Calculated properties

When GdPrNi₇P₄ [#31] is calculated with PBE+U, the a-axis length is 3.751 angstrom, the b-axis lattice constant is 9.217 angstrom and the c-axis length is 10.39 angstrom.
When LuHfCr₇ [#166] is calculated with DFT (PBE), the a-axis length is 5.023 angstrom and the c-axis length is 35.81 angstrom.
We ran DFT (PBE) on Sn2GeSi [Pmm2] and found that its a-axis length is 4.287 angstrom, its b-axis lattice constant is 4.342 angstrom, its c-axis length is 6.182 angstrom, its theoretical density is 4.880 g/cm^3, its average nearest-neighbor distance ⟨dNN⟩ is 2.586 angstrom and its minimum first-shell coordination distance d_min of Si is 2.519 angstrom.
When ordered MoSe₀.₅Te₁.₅ [#44] (+1% (010) biaxial strain) is calculated with rev-vdW-DF2, the a-axis length is 3.520 angstrom, the b-axis lattice constant is 27.83 angstrom, the c-axis length is 6.086 angstrom, the theoretical density is 7.282 g/cm^3, the average nearest-neighbor distance ⟨dNN⟩ is 2.680 angstrom and the minimum first-shell coordination distance d_min of Te is 2.729 angstrom.
We ran DFT (r2SCAN) on InAlP2 [R3m] (+2.4% uniaxial strain along [11-20]) and found that its a-axis length is 4.020 angstrom, its c-axis length is 39.35 angstrom, its theoretical density is 3.628 g/cm^3, its average nearest-neighbor distance ⟨dNN⟩ is 2.429 angstrom, its minimum first-shell coordination distance d_min of Al is 2.357 angstrom and its longest Al–neighbour distance in the first coordination sphere is 2.455 angstrom.
We ran PBE+D3(BJ) on WMoSe4 [P-6m2] (-1.5% biaxial strain in the (0001) plane) and found that its a-axis length is 3.227 angstrom, its c-axis length is 12.82 angstrom, its theoretical density is 8.555 g/cm^3, its average nearest-neighbor distance ⟨dNN⟩ is 2.521 angstrom, its minimum first-shell coordination distance d_min of W is 2.525 angstrom and its longest W–neighbour distance in the first coordination sphere is 2.525 angstrom.
Experimentally, SrPSe3 (P21/c) has a = 6.963 Å (single crystal, single-crystal X-ray diffraction, on the paper's own axes). We ran DFT (PBE) on SrPSe₃ [#14] (-0.75% (001) biaxial strain) and found that its a-axis length is 7.069 angstrom, its b-axis lattice constant is 7.837 angstrom, its c-axis length is 12.04 angstrom, its theoretical density is 4.278 g/cm^3, its average nearest-neighbor distance ⟨dNN⟩ is 2.407 angstrom and its minimum first-shell coordination distance d_min of Sr is 3.192 angstrom.
We ran DFT (PBE) on Nb₃VN₄ [#221] and found that its a-axis length is 4.368 angstrom, its theoretical density is 7.687 g/cm^3 and its average nearest-neighbor distance ⟨dNN⟩ is 2.184 angstrom.
We ran PBE+D3(BJ) on WRe₂SnTe₈ [#6] (P = 2 GPa) and found that its a-axis length is 6.327 angstrom, its b-axis lattice constant is 3.380 angstrom, its c-axis length is 13.63 angstrom, its theoretical density is 9.702 g/cm^3, its average nearest-neighbor distance ⟨dNN⟩ is 2.746 angstrom and its minimum first-shell coordination distance d_min of Sn is 2.868 angstrom.
We ran DFT (PBE) on Mg17La2Co4 [I-42m] and found that its a-axis length is 9.821 angstrom and its c-axis length is 9.928 angstrom.
We ran PBE+U on LiMnGe₂O₆ [#21] and found that its a-axis length is 5.723 angstrom, its b-axis lattice constant is 10.58 angstrom and its c-axis length is 5.023 angstrom.
We ran DFT (LDA) on Al₅InSb₆ [#157] (+1% (0001) biaxial strain) and found that its a-axis length is 7.621 angstrom, its c-axis length is 7.143 angstrom, its theoretical density is 4.531 g/cm^3, its average nearest-neighbor distance ⟨dNN⟩ is 2.672 angstrom, its minimum first-shell coordination distance d_min of Sb is 2.653 angstrom and its longest Sb–neighbour distance in the first coordination sphere is 2.799 angstrom.
When RhCo3 [P-6m2] (+1.2% uniaxial strain along [0001]) is calculated with DFT (PBEsol), the a-axis length is 2.544 angstrom, the c-axis length is 8.125 angstrom, the theoretical density is 10.20 g/cm^3, the average nearest-neighbor distance ⟨dNN⟩ is 2.465 angstrom, the minimum first-shell coordination distance d_min of Co is 2.439 angstrom and the longest Co–neighbour distance in the first coordination sphere is 2.575 angstrom.
We ran DFT (PBEsol) on ZnCd3S4 [Cm] (+3% uniaxial strain along [001]) and found that its a-axis length is 14.93 angstrom, its b-axis lattice constant is 3.966 angstrom, its c-axis length is 7.200 angstrom, its theoretical density is 4.715 g/cm^3, its average nearest-neighbor distance ⟨dNN⟩ is 2.428 angstrom and its minimum first-shell coordination distance d_min of S is 2.347 angstrom.
When Pt₃NiGeSi₃ [#6] (uniaxially strained by -1% along [100]) is calculated with DFT (PBEsol), the a-axis length is 5.435 angstrom, the b-axis lattice constant is 3.582 angstrom, the c-axis length is 5.920 angstrom, the theoretical density is 11.54 g/cm^3, the average nearest-neighbor distance ⟨dNN⟩ is 2.376 angstrom and the minimum first-shell coordination distance d_min of Ge is 2.382 angstrom.
When ZnAl₂Se₂Te₂ [#5] is calculated with DFT (PBEsol), the a-axis length is 8.060 angstrom, the b-axis lattice constant is 11.21 angstrom, the c-axis length is 5.785 angstrom, the theoretical density is 4.699 g/cm^3, the average nearest-neighbor distance ⟨dNN⟩ is 2.487 angstrom and the angle β between the conventional lattice vectors a and c is 133.9 °.
We ran DFT (r2SCAN) on Zr₃NbO₈ [#47] and found that its a-axis length is 3.585 angstrom, its b-axis lattice constant is 5.050 angstrom, its c-axis length is 7.172 angstrom, its theoretical density is 6.325 g/cm^3 and its average nearest-neighbor distance ⟨dNN⟩ is 2.180 angstrom.
We ran DFT (PBE) on CsH₂SbO₄ [#4] (-0.75% (001) biaxial strain) and found that its a-axis length is 5.124 angstrom, its b-axis lattice constant is 6.970 angstrom, its c-axis length is 8.518 angstrom, its theoretical density is 3.613 g/cm^3, its average nearest-neighbor distance ⟨dNN⟩ is 1.523 angstrom and its minimum first-shell coordination distance d_min of Sb is 1.881 angstrom.
When Hf₆NbC₄N₃ [#160] is calculated with DFT (r2SCAN), the a-axis length is 3.246 angstrom, the c-axis length is 55.26 angstrom, the theoretical density is 12.39 g/cm^3, the average nearest-neighbor distance ⟨dNN⟩ is 2.263 angstrom, the minimum first-shell coordination distance d_min of Hf is 2.206 angstrom and the longest Hf–neighbour distance in the first coordination sphere is 2.350 angstrom.
Measurements on Li2SrNb2O7 (I4/mmm) find a = 3.958, c = 18.011 Å (diffraction). We ran DFT (PBE) on Ruddlesden–Popper Li₂SrNb₂O₇ [#139] and found that its a-axis length is 3.979 angstrom, its c-axis length is 18.35 angstrom, its theoretical density is 4.564 g/cm^3 and its average nearest-neighbor distance ⟨dNN⟩ is 2.046 angstrom.
We ran DFT (PBE) on NdCo₂Al₉ [#191] and found that its a-axis length is 7.861 angstrom and its c-axis length is 3.849 angstrom.
We ran PBE+D3(BJ) on ordered Nb₀.₅Ta₀.₅S₂ [#160] (P = 1.5 GPa) and found that its a-axis length is 3.284 angstrom, its c-axis length is 34.85 angstrom, its theoretical density is 6.152 g/cm^3 and its average nearest-neighbor distance ⟨dNN⟩ is 2.459 angstrom.
We ran DFT (PBE) on Ag₂CdTl [#25] (uniaxially strained by -2% along [100]) and found that its a-axis length is 3.215 angstrom, its b-axis lattice constant is 4.866 angstrom, its c-axis length is 5.427 angstrom, its theoretical density is 10.41 g/cm^3, its average nearest-neighbor distance ⟨dNN⟩ is 3.005 angstrom and its minimum first-shell coordination distance d_min of Cd is 2.980 angstrom.
As measured, TiSi2 (Cmcm) has a = 3.55, b = 13.49, c = 3.55 Å (film, X-ray diffraction, on the paper's own axes). As measured, unstrained TiSi2 (C49, Cmcm) has a density of 3.9 g/cm³. When C49 TiSi₂ [#63] (uniaxially strained by -2% along [010]) is calculated with DFT (PBE), the a-axis length is 3.561 angstrom, the b-axis lattice constant is 13.29 angstrom, the c-axis length is 3.587 angstrom, the theoretical density is 4.072 g/cm^3, the average nearest-neighbor distance ⟨dNN⟩ is 2.506 angstrom and the minimum first-shell coordination distance d_min of Ti is 2.588 angstrom.
When ZrTiSiGe [#6] (P = 6 GPa) is calculated with DFT (LDA), the a-axis length is 5.093 angstrom, the b-axis lattice constant is 3.664 angstrom, the c-axis length is 6.658 angstrom, the theoretical density is 6.410 g/cm^3, the average nearest-neighbor distance ⟨dNN⟩ is 2.521 angstrom and the minimum first-shell coordination distance d_min of Si is 2.436 angstrom.
We ran DFT (PBEsol) on TaNbC2 [P-6m2] (at 3 GPa) and found that its a-axis length is 3.079 angstrom, its c-axis length is 5.294 angstrom, its theoretical density is 11.38 g/cm^3 and its average nearest-neighbor distance ⟨dNN⟩ is 2.216 angstrom.
In experiments on YPtBi (F-43m), a = 6.65 Å (half-Heusler, powder X-ray diffraction). When YPtBi [F-43m] is calculated with DFT (PBEsol), the a-axis length is 6.649 angstrom, the theoretical density is 11.14 g/cm^3 and the average nearest-neighbor distance ⟨dNN⟩ is 2.879 angstrom.
In the lab, La3Tl (Pm-3m) shows a = 5.06 Å (diffraction). When La₃Tl [#221] is calculated with DFT (PBE), the a-axis length is 5.083 angstrom, the theoretical density is 7.854 g/cm^3 and the average nearest-neighbor distance ⟨dNN⟩ is 3.594 angstrom.
We ran DFT (PBE) on ErTbTi₂Fe₂₂ [#8] and found that its a-axis length is 11.96 angstrom, its b-axis lattice constant is 4.710 angstrom, its c-axis length is 11.96 angstrom and its angle β between the conventional lattice vectors a and c is 90.60 °.
In experiments on WPO5 (Pnma), a = 11.188, b = 5.228, c = 6.558 Å (single crystal, single-crystal X-ray diffraction at room temperature, on the paper's own axes). When WPO₅ [#62] (-0.5% (001) biaxial strain) is calculated with DFT (PBEsol), the a-axis length is 11.17 angstrom, the b-axis lattice constant is 5.297 angstrom, the c-axis length is 6.683 angstrom, the theoretical density is 4.952 g/cm^3, the average nearest-neighbor distance ⟨dNN⟩ is 1.623 angstrom and the minimum first-shell coordination distance d_min of W is 1.857 angstrom.
We ran DFT (PBE) on V₉Ru₂Ni₂Ge [#140] and found that its a-axis length is 12.47 angstrom and its c-axis length is 4.801 angstrom.
When Ge₂Si₅C₅ [#156] (P = 2 GPa) is calculated with r²SCAN+rVV10, the a-axis length is 2.957 angstrom, the c-axis length is 19.23 angstrom, the theoretical density is 3.941 g/cm^3, the average nearest-neighbor distance ⟨dNN⟩ is 1.904 angstrom, the minimum first-shell coordination distance d_min of C is 1.778 angstrom and the longest C–neighbour distance in the first coordination sphere is 2.066 angstrom.